[CHGNet 0.3.0 (machine-learned potential)] PtHgIn in P3m1, -2.4% biaxial strain in the (0001) plane: average volume per atom = 22.6 Å3/atom
[PET-OMat-S (machine-learned potential)] tetragonal Na3PS4 in P-421c, tetragonal, under an applied pressure of 1.5 GPa: average volume per atom = 20.7 Å3/atom; vs lab value: Na3PS4 (P-421c) at ambient pressure: volume 21.44 Å³/atom (300 K, diffraction)